{"formula": "InSb", "sg": "Pmmn", "lab value": "InSb (F-43m): volume = 33.98 Å³/atom (diffraction)", "xc": "PET-OMat-S (machine-learned potential)", "mean atomic volume [Å³/atom]": 28}
{"formula": "ordered MgSn0.5Si0.5N2", "sg": "#4", "xc": "SevenNet-0 (machine-learned potential)", "mean atomic volume [Å³/atom]": 12}
{"formula": "CoNi2Si6", "sg": "#139", "xc": "PBE", "mean atomic volume [Å³/atom]": 13}
{"formula": "ZrTi2GeO8", "sg": "#6", "xc": "MACE-MPA-0 (machine-learned potential)", "mean atomic volume [Å³/atom]": 18}
{"formula": "ordered MgSe0.5S0.5", "sg": "#123", "xc": "CHGNet 0.3.0 (machine-learned potential)", "mean atomic volume [Å³/atom]": 19}
{"formula": "CoNi2PdSi8", "sg": "#25", "xc": "r2SCAN", "mean atomic volume [Å³/atom]": 13}
{"formula": "CuInS2", "sg": "#156", "lab value": "CuInS2 (I-42d): volume = 21.20 Å³/atom (diffraction)", "xc": "PET-OMat-S (machine-learned potential)", "mean atomic volume [Å³/atom]": 22}
{"formula": "scheelite-type PbWO4", "sg": "#88", "lab value": "volume = 14.89 Å³/atom (diffraction)", "xc": "PET-OMat-S (machine-learned potential)", "mean atomic volume [Å³/atom]": 16}
{"formula": "ordered Na0.5Li1.5SbNbO6", "sg": "#146", "xc": "MACE-MPA-0 (machine-learned potential)", "mean atomic volume [Å³/atom]": 11}
{"formula": "Hg2TeS", "sg": "P-4m2", "xc": "PET-OMat-S (machine-learned potential)", "mean atomic volume [Å³/atom]": 32}
{"formula": "ordered Al0.4In0.2Ga0.4P", "sg": "#44", "xc": "PBE", "mean atomic volume [Å³/atom]": 22}
{"formula": "Hf2Sn2TeS3Se4", "sg": "P1", "xc": "PBE", "mean atomic volume [Å³/atom]": 35}
{"formula": "YScN2", "sg": "P4/nmm", "xc": "r2SCAN", "mean atomic volume [Å³/atom]": 13}
{"formula": "hexagonal close-packed Zn", "lab value": "volume = 15.21 Å³/atom (diffraction)", "xc": "PBE", "mean atomic volume [Å³/atom]": 15}
{"formula": "RhCu", "sg": "P-6m2", "xc": "PBE", "mean atomic volume [Å³/atom]": 13}
{"formula": "Sn", "sg": "#225", "lab value": "Sn (I41/amd): volume = 27.05 Å³/atom (diffraction)", "xc": "LDA", "mean atomic volume [Å³/atom]": 27}
{"formula": "beta-AgMgSb", "sg": "#129", "lab value": "AgMgSb (I-4c2): volume = 22.27 Å³/atom (diffraction)", "xc": "MACE-MPA-0 (machine-learned potential)", "mean atomic volume [Å³/atom]": 23}
{"formula": "Cs2PbSnI6", "sg": "#123", "xc": "PET-OMat-S (machine-learned potential)", "mean atomic volume [Å³/atom]": 51}
{"formula": "ordered Sn0.5Ge0.25Si0.25O2", "sg": "#35", "xc": "rigid-ion Morse (force field)", "mean atomic volume [Å³/atom]": 10}
{"formula": "HgSbS3", "sg": "#2", "xc": "PBE+D3(BJ)", "mean atomic volume [Å³/atom]": 26}
{"formula": "CdAl2O4", "sg": "#63", "xc": "SevenNet-0 (machine-learned potential)", "mean atomic volume [Å³/atom]": 10}
{"formula": "TlInClBr", "sg": "P4mm", "xc": "MACE-MPA-0 (machine-learned potential)", "mean atomic volume [Å³/atom]": 33}
{"formula": "HfC", "sg": "#194", "xc": "PBE", "mean atomic volume [Å³/atom]": 15}
{"formula": "Hf2ZrPtS8", "sg": "P-1", "xc": "r²SCAN+D3(BJ)", "mean atomic volume [Å³/atom]": 22}
{"formula": "PbMg5S2Se4", "sg": "#8", "xc": "PET-OMat-S+D3(BJ) (machine-learned potential)", "mean atomic volume [Å³/atom]": 26}
{"formula": "ordered ScGa0.5Al0.5O3", "sg": "#146", "xc": "SevenNet-0+D3(BJ) (machine-learned potential)", "mean atomic volume [Å³/atom]": 10}
{"formula": "ordered Zr0.5Ti0.5NCl", "sg": "#25", "xc": "LDA", "mean atomic volume [Å³/atom]": 17}
{"formula": "TaWN2", "sg": "#187", "xc": "PBE", "mean atomic volume [Å³/atom]": 11}
{"formula": "Ta2NbVSe16", "sg": "#97", "xc": "PBEsol", "mean atomic volume [Å³/atom]": 22}
{"formula": "MgZnGeSiN4", "sg": "P1", "xc": "r2SCAN", "mean atomic volume [Å³/atom]": 11}
{"formula": "PbFCl", "sg": "#194", "lab value": "PbFCl (P4/nmm): volume = 20.40 Å³/atom (diffraction)", "xc": "r2SCAN", "mean atomic volume [Å³/atom]": 21}
{"formula": "Fe4Ni", "sg": "#12", "xc": "PBE", "mean atomic volume [Å³/atom]": 12}